DFT results

| Formula | Space group | Case | Method | Remark | Result | lab value |
|---|---|---|---|---|---|---|
| tetragonal BaMn₂Sb₂ | No. 139 | - | HSEsol | - | lattice constant a 4.411 Å; lattice constant c 14.285 Å | a = 4.397, c = 14.33 Å (tetragonal ThCr2Si2-type, single crystal, 300 K, single-crystal XRD) |
| monoclinic H₃LiO₆Se₂ | No. 7 | - | PBE+D3 | - | volume 10.8 Å³ per atom | volume 10.77 Å³/atom (diffraction) |
| C15 HfV₂ | No. 227 | - | r²SCAN+D3 | - | formation energy 0.06 eV per atom | - |
| rock-salt LaS | - | - | RPBE | the same as its TO mode, since it is a metal in this method | LO phonon at Γ 241 cm⁻¹ | - |
| cubic O₃Sc₂ | - | - | BLYP | - | bulk modulus 160 GPa | bulk modulus 189 GPa (powder, equation of state) |
| berndtite (S₂Sn) | No. 164 | - | r²SCANh | without LO-TO splitting | highest zone-center phonon 350 cm⁻¹ | highest zone-centre phonon 339 cm⁻¹ (single crystal, room-temperature far-infrared reflectivity) |
| monoclinic O₁₃V₆ | No. 12 | - | RPBE | it relaxed far from the starting structure | formation energy -2.21 eV per atom | formation enthalpy -1062 kcal/mol (298 K) |
| clinopyroxene CaFeO₆Si₂ | - | - | revPBE+D3 | - | bulk modulus 117 GPa | bulk modulus 120 GPa (hedenbergite, single crystal, 298 K, adiabatic) |
| CdI2-type Se₂Zr | - | cell and ions relaxed in r2SCAN+rVV10 | G0W0@r²SCAN | - | calculated least direct gap 2.02 eV | smallest direct gap 1.61 eV |
| CaO | - | - | PBE0 | of the electrons alone, at long wavelengths | refractive index 1.82; birefringence 0.000 | refractive index 1.837 (cubic, 293 K) |
| CCr₂Ge MAX phase | No. 194 | - | r²SCAN+D4 | - | formation energy -0.07 eV per atom | - |
| orthorhombic FeNdO₃ | - | lattice parameters and atomic positions from r2SCAN+U | LC-ωPBE | 4f levels left out | calculated least direct gap 8.88 eV | optical gap 2.06 eV (orthorhombic) |
| orthorhombic GdNi | No. 63 | - | revPBE | in its own antiferromagnetic order | magnetic moment 0.00 μB per atom | saturation moment per atom 3.6 μB (orthorhombic CrB type, earlier magnetization measurement) |
| tetragonal C₂Ca | No. 139 | - | B3LYP | - | calculated least direct gap 4.38 eV | - |
| C14 ScFe2 | P63/mmc | - | PBE+D3 | - | magnetic moment 0.83 μB per atom | net moment 0.967 μB/atom (at 4.2 K, by magnetometry) |
| GdPt | Pnma | - | vdW-DF3-opt2 | - | magnetic moment 3.56 μB per atom | net moment 3.35 μB/atom (at 4.2 K, from the spontaneous magnetisation) |